Task: estimate the DFT-PBE result for the orthorhombic titanium niobium silicide TiNbSi$_{4}$ (110) surface in F222 (d$_{slab}$ = 8.3 Å).
Answer: electron work function 4.26 eV

Q: What does DFT-PBE give for the bcc Mo (001) surface (d$_{slab}$ = 9.5 Å)?
A: The electron work function is 3.83 eV.
Measurements on it find a work function of 4.53 eV (bcc, single crystal, (001) face).

Q: What does DFT-PBE give for the hexagonal Ag-Mg compound AgMg$_{3}$ (0001) surface in P6$_{3}$/mmc (d$_{slab}$ = 12.2 Å)?
A: The electron work function is 3.91 eV.

Q: What does DFT-PBE give for the cubic Sc-Ag-Al compound ScAg$_{2}$Al (110) surface in Fm-3m (d$_{slab}$ = 9.2 Å)?
A: The electron work function is 4.01 eV.

Q: What does DFT-PBE give for the tetragonal titanium cobalt nickel silicide TiCoNiSi$_{6}$ (100) surface in I4mm (d$_{slab}$ = 5.5 Å)?
A: The electron work function is 4.62 eV.

Task: estimate the WC result for the rhombohedral Ti$_{2}$CN (11-20) surface in R-3m (d$_{slab}$ = 7.6 Å).
Answer: electron work function 3.39 eV

Q: What does DFT-PBE give for the rhombohedral Ru-Rh compound RuRh (11-20) surface in R-3m (d$_{slab}$ = 6.7 Å)?
A: The electron work function is 4.39 eV.

Task: estimate the WC result for the tetragonal WSi$_{2}$ (100) surface in I4/mmm (d$_{slab}$ = 4.8 Å).
Answer: electron work function 5.03 eV
Measurements on WSi2 (I4/mmm) find a work function of 4.62 eV.

Task: estimate the DFT (r2SCAN) result for the orthorhombic cobalt tungsten phosphide CoWP (010) surface in Pnma (d$_{slab}$ = 5.6 Å).
Answer: electron work function 4.89 eV

Task: estimate the r²SCAN+rVV10 result for the orthorhombic RuB$_{2}$ (100) surface (d$_{slab}$ = 7.1 Å).
Answer: electron work function 4.93 eV

Task: estimate the DFT-PBE result for the cubic Nb-Ru-Al compound NbRu$_{2}$Al (110) surface in Fm-3m (d$_{slab}$ = 6.6 Å).
Answer: electron work function 4.50 eV

Q: What does DFT-PBEsol give for the orthorhombic ordered Ta$_{0.5}$Nb$_{0.5}$B (010) surface in Amm2 (d$_{slab}$ = 9.8 Å)?
A: The electron work function is 4.15 eV.

Task: estimate the DFT-PBEsol result for the (001) surface of rock-salt HfN in Fm-3m (9.0 Å film) (remark: doubtful).
Answer: electron work function 2.34 eV
In experiments on HfN (Fm-3m), the work function is 3.7 eV.

Q: What does DFT (LDA) give for the tetragonal Ru-Co-Al compound RuCoAl$_{2}$ (110) surface in P4/mmm (d$_{slab}$ = 8.2 Å)?
A: The electron work function is 5.03 eV.

Q: What does DFT-PBEsol give for the (0001) surface of Au2Cu in P-3m1 (19.9 Å film)?
A: The electron work function is 4.94 eV.

Q: What does PW91+SOC give for the rhombohedral Sb (0001) surface in R-3m (d$_{slab}$ = 14.7 Å)?
A: The electron work function is 4.26 eV.
Measurements on Sb (rhombohedral, R-3m) find a work function of 4.55 eV.

Q: What does optB88-vdW give for a two-dimensional crystal of ordered W$_{0.5}$Mo$_{0.5}$Te$_{2}$?
A: The electron work function is 4.52 eV.

Task: estimate the DFT-PBE result for the hexagonal Li-Cd-Sn compound LiCdSn (11-20) surface in P6$_{3}$/mmc (d$_{slab}$ = 9.6 Å).
Answer: electron work function 4.01 eV

Task: estimate the vdW-DF-cx result for a two-dimensional crystal of 2H-TaS$_{2}$ (2 layers thick).
Answer: electron work function 6.01 eV
In the lab, TaS2 (P63/mmc) shows a work function of 5.6 eV.

Q: What does WC give for the tetragonal Ta-W-Ru compound Ta$_{2}$WRu (110) surface in P4/mmm (d$_{slab}$ = 11.2 Å)?
A: The electron work function is 4.46 eV.

Q: What does DFT-PBEsol give for the WC-type NbN (11-20) surface in P-6m2 (d$_{slab}$ = 8.8 Å)?
A: The electron work function is 4.16 eV.
Experiment gives NbN (phase not stated) a work function of 3.92 eV.

Q: What does DFT-PBE give for the tetragonal Mo-Cr-Al compound MoCrAl (110) surface in I4mm (d$_{slab}$ = 4.3 Å) (remark: doubtful)?
A: The electron work function is 4.78 eV.

Task: estimate the DFT (LDA) result for the (110) surface of B2 RhAl in Pm-3m (10.6 Å film).
Answer: electron work function 4.91 eV

Q: What does DFT-PBE give for a (001)-oriented slab of Pd-Au compound PdAu$_{2}$ (thickness ≈ 12 Å, Ag substituted for the outermost Au)?
A: The electron work function is 4.27 eV.

Q: What does DFT-PBEsol give for the tetragonal Ti-Co-Al compound Ti$_{2}$CoAl$_{3}$ (110) surface in P4mm (d$_{slab}$ = 6.1 Å)?
A: The electron work function is 4.19 eV.

Task: estimate the DFT-PBE result for the monoclinic Fe-Ni compound Fe$_{4}$Ni (100) surface in C2/m (d$_{slab}$ = 11.6 Å).
Answer: electron work function 4.11 eV

Q: What does r²SCAN+rVV10 give for a two-dimensional crystal of trigonal SnSTe in P3m1 (4 layers thick)?
A: The electron work function is 5.06 eV.

Task: estimate the DFT-PBEsol result for a (110)-oriented slab of Fe-Co compound FeCo (thickness ≈ 10 Å, Ti substituted for the outermost Co) (remark: doubtful).
Answer: electron work function 4.53 eV

Q: What does rSCAN give for a (111)-oriented slab of Cd (~13 Å thick)?
A: The electron work function is 4.19 eV.

Q: What does DFT-PBEsol give for the orthorhombic iron boride FeB (001) surface in Pnma (d$_{slab}$ = 7.9 Å)?
A: The electron work function is 4.85 eV.
In the lab, FeB (Pnma) shows a work function of 3.6 eV.

Q: What does DFT-PBEsol give for the L12 Mg$_{3}$Sn (111) surface (d$_{slab}$ = 10.3 Å)?
A: The electron work function is 3.77 eV.

Q: What does DFT-PBEsol give for neutral antisite sulfur on the tellurium sublattice in a sheet of ordered Hf$_{0.5}$Zr$_{0.5}$S$_{1.5}$Te$_{0.5}$ (cell size N$_{atoms}$ = 36) (remark: doubtful)?
A: The electron work function is 5.14 eV.